DFT results

Within DFT-PBEsol, Ir1 O4 Pt1 (space group Cmmm) is found to have a mean atomic volume of 10.7 Å³ per atom.
Ag1 Pd2 Ra2 (space group Immm) was studied in DFT-r2SCAN, where its mean atomic volume equals 28.5 Å³ per atom.
Within r²SCAN+rVV10, H2 N1 Na1 (space group C2/m) is found to have a mean atomic volume of 9.0 Å³ per atom. Experimentally, H2 N1 Na1 (Fddd) has a volume of 11.79 Å³/atom (diffraction).
Within DFT-r2SCAN, Mg1 O6 Te1 Zn2 (space group R3) is found to have a mean atomic volume of 10.7 Å³ per atom.
Ag1 Cl2 Rb1 (space group Cmcm) was studied in DFT-HSE06, where its mean atomic volume equals 31.0 Å³ per atom.
CsBi2Br7 (space group P-1) was studied in r²SCAN+rVV10, where its mean atomic volume equals 35.8 Å³ per atom.
Ag1 Be1 F4 Li1 (space group I-4) was studied in r²SCAN+rVV10, where its mean atomic volume equals 11.7 Å³ per atom.
Cs1 P2 Pt1 Tl1 (space group Cmcm) was studied in r²SCAN+rVV10, where its mean atomic volume equals 27.9 Å³ per atom.
Ba1 Nb6 S8 (space group P-3) was studied in r²SCAN+rVV10, where its mean atomic volume equals 18.3 Å³ per atom.
Within optB86b-vdW, I1 Sb1 Sr1 (space group P4/nmm) is found to have a mean atomic volume of 33.3 Å³ per atom.
Within r²SCAN+rVV10, Br2 O1 Te1 (space group C2/m) is found to have a mean atomic volume of 25.0 Å³ per atom.
Within DFT-r2SCAN, Tb3ONSe2 (space group C2/m) is found to have a mean atomic volume of 21.0 Å³ per atom.
Ag1 Hg1 Pd1 Pt1 (space group I4/mmm) was studied in DFT-r2SCAN, where its mean atomic volume equals 16.7 Å³ per atom.
Lu2 Ru1 Tl1 (space group P4/mmm) was studied in DFT-r2SCAN, where its mean atomic volume equals 21.9 Å³ per atom.
Within rev-vdW-DF2, Br1 Se3 Y2 (space group Immm) is found to have a mean atomic volume of 27.9 Å³ per atom.
Within DFT-r2SCAN, Al3 Cu2 S8 Ta1 (space group R-3m) is found to have a mean atomic volume of 17.8 Å³ per atom.